DFT results

| Formula | Space group | System | expt. | Theory | Remark | Result |
|---|---|---|---|---|---|---|
| Ga$_{3}$AlN$_{3}$P | P3m1 | - | - | LDA | - | density of electronic states g(E) within roughly 0.2 eV on either side of the Fermi level 0.057 states/eV per atom |
| zinc-blende BAs | - | - | band gap = 1.82 eV (zincblende) | HSE06 | - | theoretical energy band gap 1.82 eV |
| ordered CdS$_{0.5}$Te$_{0.5}$ | Pmn2$_{1}$ | at a pressure of 1.5 GPa | - | DD-PBE0 | - | theoretical energy band gap 1.32 eV |
| Ir3Ga2Al | P4/mmm | -0.75% biaxial strain in the (001) plane | - | r2SCAN | without LO-TO splitting | top zone-centre optical mode 384 cm⁻¹ |
| rock-salt TaC | Fm$\bar{3}$m | uniaxial strain ε = +1.5% along [111] | - | r2SCAN | without LO-TO splitting | top zone-centre optical mode 536 cm⁻¹ |
| Sr$_{4}$CdAg$_{3}$In$_{4}$ | Pm | - | - | PBEsol | - | compression modulus 45 GPa |
| Sr$_{3}$Sc$_{4}$O$_{9}$ | R$\bar{3}$m | - | - | HSE06 | - | theoretical energy band gap 4.14 eV |
| ordered Ba$_{0.5}$Sr$_{0.5}$CoGaSn$_{2}$ | Amm2 | - | - | r2SCAN | - | lowest zone-center optical phonon frequency (negative if imaginary) 47.53 cm⁻¹ |
| Ir$_{5}$Tl | Cmmm | - | - | r2SCAN | - | ρ 20.95 g/cc; mean NN distance 2.695 Å; cell parameter a 3.934 Å; lattice parameter b 12.01 Å; lattice constant c 3.911 Å; mean distance between the iridium site and the 12 closest atoms 2.784 Å |
| Sb$_{2}$SO$_{6}$ | C2/c | - | - | PBEsol | - | Θ$_{D}$ (elastic) 276.1 K |
| Zn3CdS4 | Pm-3m | - | - | LDA | - | cell volume per atom 16.4 Å³/atom |
| IrCu$_{3}$ | P6$_{3}$/mmc | - | - | PBEsol | - | formation energy per atom 0.17 eV atom⁻¹ |
| N2IBrCl2 | P-1 | - | - | r2SCAN+D3(BJ) | - | ρ 2.862 g/cc; mean NN distance 1.994 Å; cell parameter a 7.719 Å; lattice parameter b 7.757 Å; lattice constant c 7.774 Å; mean nearest-neighbour (NN) distance of bromine for a coordination number of 2 2.406 Å |
| ordered Hf$_{0.75}$Ti$_{0.25}$RhAs | P$\bar{4}$3m | - | - | r2SCAN | - | theoretical energy band gap 1.01 eV |
| MgYIr$_{2}$Ga$_{2}$ | P$\bar{3}$m1 | (0001) biaxial strain, ε = +1% | - | SCAN+rVV10 | - | cell volume per atom 17.3 Å³/atom |
| NbAgCu$_{4}$ | F$\bar{4}$3m | - | - | HSEsol | - | lowest zone-center optical phonon frequency (negative if imaginary) 98.74 cm⁻¹ |
| NaGeP | P63mc | - | - | r2SCAN | - | lattice thermal conductivity at room temperature, averaged over x, y and z 6.314 W m-1 K-1; lattice thermal conductivity κ$_{⊥}$ (normal to c) at room temperature 8.244 W m-1 K-1; κ$_{ph}$ ∥ c at room temperature 2.454 W m-1 K-1; Tr(κ$_{L}$)/3 at room temperature with zero isotopic mass variance 6.698 W m-1 K-1 |
| CsKAuP | P21/m | at 2 GPa | - | PBEsol | doubtful | one-third of the trace of the high-frequency dielectric tensor 8.060; n$_{avg}$ (long-wavelength limit, mean over directions) 2.839 |
| K4OBrI | I4mm | - | - | HSE06 | - | formation energy per atom -1.48 eV atom⁻¹ |
| rock-salt KCl | Fm-3m | - | C44 = 6.27 GPa (sylvite, single crystal, 298 K), Poisson's ratio = 0.259 (298.15 K), longitudinal speed of sound = 3.928 km/s (rock salt, single crystal, 297 K, Hill average of single-crystal elastic constants, resonance), transverse speed of sound = 2.175 km/s (295 K, Voigt-Reuss-Hill average of measured elastic constants), Debye temperature = 230 K (sylvite) | LDA | - | single-crystal elastic constant C44 6.36 GPa; Poisson's ratio (Voigt–Reuss–Hill average) 0.293; aggregate compressional wave velocity V$_{P}$ 4.276 km/s; speed of sound (shear waves, polycrystal) 2.315 km/s; Θ$_{D}$ (elastic) 252.8 K |
| MgTi$_{2}$Au$_{3}$ | P4/mmm | - | - | LDA | - | density of electronic states g(E) within roughly 0.2 eV on either side of the Fermi level 1.083 states/eV per atom; maximum local spin moment 0.000 Bohr magnetons |
| Li$_{2}$SrI$_{4}$ | C2/m | - | - | PBEsol | - | total (electronic + ionic) dielectric constant 6.3 |
| HgCdSe2 | Pmc21 | - | - | PBEsol | - | cell volume per atom 28.5 Å³/atom |
| SrMgCu$_{2}$Si$_{2}$ | P$\bar{3}$m1 | - | - | PBEsol | - | lowest zone-center optical phonon frequency (negative if imaginary) 102.9 cm⁻¹; ρ$_{ab}$ (phonon-limited, 300 K) 14.00 μΩ-cm; phonon-limited resistivity along the c axis at room temperature 24.74 μΩ-cm; EPC constant λ 0.341; electronic mean free path ℓ at room temperature 9.562 nm |
| Ta3MnRh4 | I4/mmm | - | - | HSE12s | - | density of electronic states g(E) within roughly 0.2 eV on either side of the Fermi level 0.543 states/eV per atom; spin polarisation in the vicinity of the Fermi level -6.71 %; maximum local spin moment 4.438 Bohr magnetons |
| WZrS$_{2}$Se$_{2}$ | P3m1 | - | - | GFN1-xTB (tight binding) | doubtful: it relaxed to a cell whose proportions differ from the given one's by over 8% | lowest zone-center optical phonon frequency (negative if imaginary) 21.15 cm⁻¹ |
| GaGeTe | C2/m | uniaxial strain ε = +0.75% along [100] | - | rVV10 | doubtful: it relaxed to a cell whose proportions differ from the given one's by over 8% | lowest zone-center optical phonon frequency (negative if imaginary) 38.26 cm⁻¹ |
| MgPbSnS3 | P3m1 | - | - | PBEsol | - | single-crystal elastic constant C44 45.78 GPa; Poisson's ratio (Voigt–Reuss–Hill average) 0.286; aggregate compressional wave velocity V$_{P}$ 4.434 km/s; speed of sound (shear waves, polycrystal) 2.429 km/s; Θ$_{D}$ (elastic) 286.2 K |
| AgZnInS$_{3}$ | Cm | - | - | PBEsol | - | lowest zone-center optical phonon frequency (negative if imaginary) 39.76 cm⁻¹ |
| Y2Sc2InN5 | Immm | - | - | r2SCAN | - | cell volume per atom 13.0 Å³/atom |
| CsGaSe2 | C2/c | at 2 GPa | - | PBEsol | without LO-TO splitting | top zone-centre optical mode 291 cm⁻¹ |
| Zr2TiS3Se3 | R3 | - | - | PBEsol | - | theoretical energy band gap 0.20 eV |